r2SCAN+U gives Li4CuNb5O10 [P-6m2] an atomic volume of 9.9 A^3/atom.
r2SCAN+DMFT at 600 K, paramagnetic, with an assumed rate for phonons gives V3O7 [I4/mmm] (remark: with mostly assumed scattering) an electrical resistivity at 600 K from dynamical mean-field theory of 491 μΩ-cm and a Seebeck coefficient S at T = 600 K from dynamical mean-field theory of -25 μV/K.
HSE06 predicts that Ba2LaAs2Br [P-3m1] has an ω_max(Γ) in HSE06 without LO-TO splitting of 173 1/cm, an integrated molar absorption coefficient of the strongest IR line at the HSE06 level of 1235 km/mol per formula unit, a HSE06 total integrated infrared absorption intensity per unit volume of 8.03 km/mol per Å³, a strongest IR line intensity normalized to the sum of all IR intensities, calculated with HSE06 of 73 % and a strongest IR-active phonon frequency from the HSE06 hybrid functional of 119 1/cm.
r2SCAN+rVV10 gives SrPtH4 [C2/c] a magnetization M of 0.00 Bohr magnetons per atom.
r2SCAN+rVV10 gives Cd2GaAsS2 [Cmc2_1] a magnetization M of 0.00 Bohr magnetons per atom.
r2SCAN, harmonic gives V3B2 [P4/mbm] a highest lattice vibrational frequency from the r2SCAN meta-GGA of 772 1/cm, a r2SCAN minimum phonon frequency ω_min over cell-doubling modes (< 0 if imaginary) of 160 1/cm and an ω_upper/ω_lower of the lowest phonon gap (r2SCAN, 1 for no gap) of 1.39.
r2SCANh predicts that ordered CuSn0.5Si0.5Se2 [P3_121] has a theoretical band-gap energy of 1.73 eV.
HSE06 gives BeScAlTiO6 [P21/c] a theoretical band-gap energy of 4.45 eV.
r2SCAN+rVV10 gives Pd2P3S [Pbcn] a ΔEf of -0.49 eV/atom.
G₀W₀@r2SCAN gives TaC [P6_3/mmc] a hot-electron lifetime at 2 eV (G0W0) of 10.9 fs, an electron IMFP at 2 eV (G0W0) of 6.1 nm, an electron IMFP at 5 eV (G0W0) of 1.1 nm, a quasihole lifetime at 2 eV from one-shot GW of 10.6 fs and a hot-hole inelastic mean free path λh at 2 eV from one-shot GW of 6.0 nm.
r2SCAN+rVV10 predicts that KOH [Cmc21] has an atomic volume of 13.2 A^3/atom. In experiments on KOH (P21/c), the volume is 14.04 Å³/atom (diffraction).
r2SCAN0, of the electrons alone, at long wavelengths gives CaCd2(O2)3 [Pbca] a n of 1.777 and an optical birefringence of 0.006.
r2SCAN predicts that Mn2NH [R-3m] has an atomic volume of 8.7 A^3/atom.
r2SCAN, from the Fermi surface gives CoScI [F-43m] an average Drude plasma frequency of 3.72 eV.
r2SCAN gives Re2IrB6 [Cmcm] an atomic volume of 9.1 A^3/atom.
HSE06 predicts that GaSi2Se [P3m1] has a theoretical lowest direct bandgap of 1.67 eV.
r2SCAN+U gives V2SiO5 [Fddd] (temperature: 600) (remark: without scattering by spins) a largest principal value of the r2SCAN+U BTE lattice thermal conductivity tensor at 600 K of 7.96 W/m-K, an orientation-averaged κph at 600 K with all elements monoisotopic (Boltzmann transport, r2SCAN with a Hubbard U correction) of 6.56 W/m-K, a κL along a at 600 K (BTE, r2SCAN+U) of 7.96 W/m-K, a b-axis lattice thermal conductivity κl at T = 600 K from Boltzmann transport theory at the r²SCAN+U level of 7.94 W/m-K and a κph ∥ c (600 K, BTE, r2SCAN with Hubbard U) of 3.77 W/m-K.
QSGW with the vertex gives orthorhombic InS an Eg (QSGW with vertex corrections) of 2.08 eV and an Eg^dir (QSGW + vertex) of 2.64 eV. Experimentally, it has a band gap of 2.11 eV (orthorhombic, single crystal, 10 K, optical absorption) and a smallest direct gap of 2.58 eV (orthorhombic, single crystal, 10 K, optical absorption).
HSE06 gives BaInGaS4 [I-4] a magnetization M of 0.00 Bohr magnetons per atom.
Boltzmann equation in the hybrid HSE06 predicts that CuPd3O4 [Cmmm] (temperature: 300) has a mean relative phonon linewidth at 300 K (BTE, HSE06) of 0.41 % and a HSE06 BTE fraction of phonon thermal conductivity arising from intermode tunneling at 300 K of 0.19 %.
PBEsol, with HSE06's band energies gives chalcopyrite CuAlTe2 a ρ_acoustic/ρ_total for holes, to the nearest 5% of 5 %, a hole momentum relaxation time of 110 fs, a mobility of holes in the c direction for tetragonal, trigonal or hexagonal symmetry of 480 cm²/Vs, a μp along the axis of maximum hole mobility, from full matrix elements of 480 cm²/Vs, an abs(S) at nh = 10¹⁸ cm⁻³ (same model) of 370 μV/K and a m*_DOS,h (HSE06 bands) of 0.46 m_e.
r2SCAN+rVV10 predicts that the (210) surface of TlBi3Te2I6 [Pc] has an E_surf of 0.24 J/m^2.
derived from displacements and Berry phases for the dielectric response (r2SCAN+U) predicts that CaCoTi2O6 [P4_2/nmc] has a mean wavenumber of the polar vibrational modes of 113 1/cm.
r2SCAN predicts that MnCu5AgBe3 [P4mm] has a mass per unit volume of 7.66 g/cm^3, a cohesive energy (E_coh) of 3.72 eV/atom and a Fermi-level density of states of 0.291 per eV per atom.
r2SCAN gives BiCu2BS4(10-12) [P3_121] an ionization energy of 5.47 eV.
r2SCAN predicts that LaAgOTe [R-3m] has an atomic volume of 23.2 A^3/atom.
r2SCAN's bands fitted to HSE06's (without spin-orbit coupling) predicts that MgB4 [Pnma] (temperature: 300, bands: hse06, carriers: electrons, doping: 19) has a HSE06 band gap of the band structure used of 0.66 eV.
r2SCAN+rVV10 gives CoScO3 [R3c] a magnetization M of 0.00 Bohr magnetons per atom.
r2SCAN+rVV10, for the best-conducting or the mean polarisation predicts that K3SnBi2 [Cmcm] (wavelength: 1064, thickness: 10) has a lowest plasmon energy for the electric field along the most conductive direction or averaged over directions of 3.69 eV.
r2SCAN predicts that La2Bi2O7 [Fd-3m] has a ΔEf of -2.30 eV/atom.
r2SCAN+rVV10 gives Sc4Te4Se(001) [C2/m] a work function Φ of 4.40 eV.
phonons alone in r2SCAN, at 300 K predicts that AlZr3N2 [P6_3/mmc] has a r2SCAN electron mean free path at 300 K, including any spin-orbit correction of 4.3 nm and an electron-phonon resistivity ρe-ph at T = 300 K of 64.63 μΩ-cm.